DFT results

formula & symmetry & case & method & computed band gap [eV] & measured \\
\hline
3R-WSe$_2$ & R3m & - & HSE06+D3(BJ) & 1.28 & WSe2 (2H, P63/mmc): band gap = 1.3 eV (time-resolved ARPES) \\
CuLu$_2$La & P4mm & - & optPBE-vdW & 0.00 & - \\
Ru$_3$Nb & P6$_3$/mmc & - & MS0 & 0.00 & Ru3Nb (phase not stated): band gap = 0 eV (a metal, no gap) \\
GaIn$_3$SbAs$_3$ & Amm2 & - & HSE12 & 0.69 & - \\
Mg$_2$GeO$_4$ & Imma & cell parameters taken from Mg$_2$SiO$_4$ & GW (G₀W₀@PBEsol) & 6.20 & Mg2GeO4 (spinel, Fd-3m): optical gap = 5.1 eV (film, spectroscopic ellipsometry) \\
LuSBr & Pmmn & - & LDA (VWN) & 2.52 & - \\
Si$_3$GeO$_8$ & Pmmm & - & HSE & 6.28 & - \\
CuAgCaSi$_2$ & I$\bar{4}$m2 & - & HISS & 0.00 & - \\
SnPd$_2$Hf & Fm$\bar{3}$m & cell parameters taken from LiPd$_2$Sn & HSE & 0.00 & - \\
Ti$_2$SbP & P6$_3$/mmc & cell parameters taken from Zr$_2$SbP & HSE & 0.00 & - \\
thortveitite-type Sc$_2$Ge$_2$O$_7$ & - & - & HSE03 & 6.07 & - \\
WYN$_3$ & R3c & at a pressure of 5 GPa & HSE & 2.49 & - \\